cubic nickel (Ni) (space group Fm$\bar{3}$m, #225) by PBEsol -> elastic stiffness coefficient c$_{12}$ 185.2 GPa, elastic stiffness coefficient c$_{44}$ 151.8 GPa, max. atomic spin moment m$_{s}$ 0.659 μ_B, Poisson's ratio from the Hill-averaged bulk and shear moduli 0.294, isotropic aggregate V$_{P}$ 6.348 km/s, shear sound speed (polycrystalline) 3.430 km/s; vs experiment: C12 147.3 GPa (cubic, single crystal, 298 K), C44 122 GPa (fcc, single crystal), ordered moment 0.6 μB (for Ni, reduced to saturation at 0 K), Poisson's ratio 0.312 (293 K, unmagnetised, soft), longitudinal speed of sound 5.63 km/s (293 K, isotropic solid), transverse speed of sound 3 km/s (isotropic)
cubic cobalt (Co) (space group Fm$\bar{3}$m, #225) by r2SCAN -> elastic stiffness coefficient c$_{12}$ 173.6 GPa, elastic stiffness coefficient c$_{44}$ 162.9 GPa, max. atomic spin moment m$_{s}$ 1.875 μ_B, Poisson's ratio from the Hill-averaged bulk and shear moduli 0.285, isotropic aggregate V$_{P}$ 6.225 km/s, shear sound speed (polycrystalline) 3.411 km/s; vs experiment: C12 160 GPa (298 K), C44 92 GPa (298 K), Poisson's ratio 0.337 (β (fcc), 298 K); Co (P63/mmc): longitudinal speed of sound 5.73 km/s (polycrystal), transverse speed of sound 3.1 km/s (293 K); Co (cubic close-packed (fcc), nanocrystalline, Fm-3m): ordered moment 1.8 μB (film, 21.6 nm, for Co, 300 K, SQUID magnetometry)